Computed values

At the PBE level, Cd6Te5Se (P31m) (+0.8% biaxial strain in the (0001) plane) shows a cell parameter a of 8.075 Å, a lattice constant c of 7.540 Å, a mass per unit volume of 5.427 g/cc, an average nearest-neighbor distance of 2.802 Å, a shortest bond length from Se to its first coordination sphere of 2.708 Å and a distance from Se to its farthest first-shell neighbor of 2.722 Å.

According to PBE, Mg2F3Cl (R3m) (at 2 GPa) has a cell parameter a of 3.351 Å, a lattice constant c of 24.29 Å, a mass per unit volume of 2.974 g/cc, an average nearest-neighbor distance of 2.143 Å and a mean distance between the Mg site and its first-shell neighbors of 2.148 Å.

According to PBEsol, PbTiTa2Se8 (Cm) (+0.8% biaxial strain in the (001) plane) has a cell parameter a of 18.77 Å, a unit-cell parameter b of 5.032 Å, a lattice constant c of 6.851 Å, a mass per unit volume of 6.455 g/cc, an average nearest-neighbor distance of 2.465 Å and a shortest bond length from Se to its first coordination sphere of 2.360 Å.

At the PBE level, HfZr2SnO8 (Amm2) (-1% biaxial strain in the (010) plane) shows a cell parameter a of 3.553 Å, a unit-cell parameter b of 7.340 Å, a lattice constant c of 10.58 Å, a mass per unit volume of 7.317 g/cc, an average nearest-neighbor distance of 2.056 Å and a shortest bond length from Sn to its first coordination sphere of 2.058 Å.

According to PBEsol, InGa2Al2P5 (R3m) (-3% biaxial strain in the (11-20) plane) has a cell parameter a of 3.847 Å, a lattice constant c of 46.64 Å, a mass per unit volume of 3.764 g/cc, an average nearest-neighbor distance of 2.332 Å, a shortest bond length from P to its first coordination sphere of 2.308 Å and a distance from P to its farthest first-shell neighbor of 2.486 Å.

In the lab, Ag2Se (P212121) shows a density of 8.216 g/cm³ (288 K). At the PBE level, disilver selenide (I4/mmm) shows a cell parameter a of 4.559 Å, a lattice constant c of 6.432 Å, a mass per unit volume of 7.322 g/cc, an average nearest-neighbor distance of 2.789 Å, a shortest bond length from Ag to its first coordination sphere of 2.789 Å and a distance from Ag to its farthest first-shell neighbor of 2.789 Å.

When Ba3SrTa2O9 (P63/mmc) is measured, a = 6.079, c = 15.32 Å (diffraction). According to r2SCAN, Ba3SrTa2O9 (P6_3/mmc) has a cell parameter a of 6.027 Å, a lattice constant c of 15.92 Å, a mass per unit volume of 6.667 g/cc, an average nearest-neighbor distance of 2.165 Å, a shortest bond length from Ba to its first coordination sphere of 2.771 Å and a distance from Ba to its farthest first-shell neighbor of 3.035 Å.

According to r2SCAN, NaRb3H4 (Pmmm) (Pmm2 order) has a cell parameter a of 3.985 Å, a unit-cell parameter b of 5.814 Å, a lattice constant c of 8.225 Å, a mass per unit volume of 2.470 g/cc and an average nearest-neighbor distance of 2.771 Å.

According to PBE, Fe3Co2Pt (Imma) (+0.5% biaxial strain in the (001) plane) has a cell parameter a of 3.930 Å, a unit-cell parameter b of 6.491 Å, a lattice constant c of 11.71 Å, a mass per unit volume of 10.69 g/cc, an average nearest-neighbor distance of 2.476 Å and a shortest bond length from Co to its first coordination sphere of 2.443 Å.

At the PBE+U level, Pb2FeSi2O7 (P-42_1m) shows a cell parameter a of 8.267 Å and a lattice constant c of 5.318 Å.

According to r2SCAN, La2Au2GeIn (P3m1) (+1% uniaxial strain along [1-100]) has a cell parameter a of 4.668 Å, a lattice constant c of 8.106 Å, a mass per unit volume of 9.400 g/cc, an average nearest-neighbor distance of 2.872 Å, a shortest bond length from Au to its first coordination sphere of 2.724 Å and a distance from Au to its farthest first-shell neighbor of 2.755 Å.

Experiment gives unstrained B6O (B4C type, R-3m) a density of 2.64 g/cm³ (powder). Experiment gives unstrained B6O (R-3m) a = 5.367, c = 12.325 Å. At the PBEsol level, alpha-hexaboron monoxide (+0.8% uniaxial strain along [1-100]) shows a cell parameter a of 5.400 Å, a lattice constant c of 12.25 Å, a mass per unit volume of 2.616 g/cc, an average nearest-neighbor distance of 1.578 Å, a shortest bond length from O to its first coordination sphere of 1.490 Å and a distance from O to its farthest first-shell neighbor of 1.495 Å.

In experiments on unstrained Mo2GaC (P63/mmc), a = 3.01, c = 13.18 Å (powder) and the density is 8.79 g/cm³ (theoretical density from lattice parameters). At the r2SCAN level, MAX-phase Mo2GaC (-2.4% biaxial strain in the (11-20) plane) shows a cell parameter a of 3.028 Å, a lattice constant c of 12.76 Å, a mass per unit volume of 8.763 g/cc, an average nearest-neighbor distance of 2.234 Å, a shortest bond length from Ga to its first coordination sphere of 2.697 Å and a distance from Ga to its farthest first-shell neighbor of 3.140 Å.

According to r2SCAN, Sc2InGaSe6 (R3) has a cell parameter a of 6.768 Å, a lattice constant c of 18.29 Å, a mass per unit volume of 5.137 g/cc, an average nearest-neighbor distance of 2.618 Å, a shortest bond length from In to its first coordination sphere of 2.668 Å and a distance from In to its farthest first-shell neighbor of 2.920 Å.

At the PBE level, KLuTi2O6 (Amm2) shows a cell parameter a of 7.719 Å, a unit-cell parameter b of 5.519 Å, a lattice constant c of 5.708 Å, a mass per unit volume of 5.542 g/cc and an average nearest-neighbor distance of 1.994 Å.

According to PBEsol, Cu2ZnSnO4 (P-3m1) has a cell parameter a of 3.247 Å, a lattice constant c of 11.44 Å, a mass per unit volume of 5.963 g/cc, an average nearest-neighbor distance of 1.886 Å, a shortest bond length from O to its first coordination sphere of 1.761 Å and a distance from O to its farthest first-shell neighbor of 1.875 Å.

At the PBEsol level, Ta4Co6RhCu (Cm) shows a cell parameter a of 8.369 Å, a unit-cell parameter b of 4.761 Å, a lattice constant c of 7.665 Å, a mass per unit volume of 13.53 g/cc, an average nearest-neighbor distance of 2.467 Å and a conventional unit cell angle β of 90.48 degrees.

According to PBEsol, Cr2MoCN2 (Amm2) (at 6 GPa) has a cell parameter a of 2.651 Å, a unit-cell parameter b of 2.728 Å, a lattice constant c of 14.07 Å, a mass per unit volume of 7.831 g/cc, an average nearest-neighbor distance of 2.037 Å and a shortest bond length from N to its first coordination sphere of 2.024 Å.

According to PBE, Ti3Te4 (C2/m) (-0.5% biaxial strain in the (001) plane) has a cell parameter a of 14.33 Å, a unit-cell parameter b of 3.791 Å, a lattice constant c of 7.090 Å, a mass per unit volume of 6.451 g/cc, an average nearest-neighbor distance of 2.755 Å and a shortest bond length from Ti to its first coordination sphere of 2.715 Å.

According to PBEsol, Zr2VN3 (C2/m) (+2% biaxial strain in the (001) plane) has a cell parameter a of 13.56 Å, a unit-cell parameter b of 3.214 Å, a lattice constant c of 3.207 Å, a mass per unit volume of 6.730 g/cc, an average nearest-neighbor distance of 2.131 Å and a shortest bond length from N to its first coordination sphere of 2.110 Å.

When V4CP2 (P-62m) is measured, a = 9.567, c = 3.166 Å (X-ray diffraction). At the PBE level, V4CP2 (P-62m) shows a cell parameter a of 9.545 Å and a lattice constant c of 3.158 Å.

At the PBEsol level, ZnSnPbBr6 (P312) (at 8 GPa) shows a cell parameter a of 6.583 Å, a lattice constant c of 6.184 Å, a mass per unit volume of 6.229 g/cc, an average nearest-neighbor distance of 2.574 Å and an average distance from the Zn site to its 6 nearest neighbors of 2.495 Å.

According to PBEsol, Fe2CoNi (P4mm) has a cell parameter a of 2.883 Å, a lattice constant c of 15.82 Å, a mass per unit volume of 8.687 g/cc and an average nearest-neighbor distance of 2.424 Å.

At the PBE level, Na2Sr6BiSbO12 (R-3) shows a cell parameter a of 9.973 Å, a lattice constant c of 11.81 Å, a mass per unit volume of 5.361 g/cc and an average nearest-neighbor distance of 2.231 Å.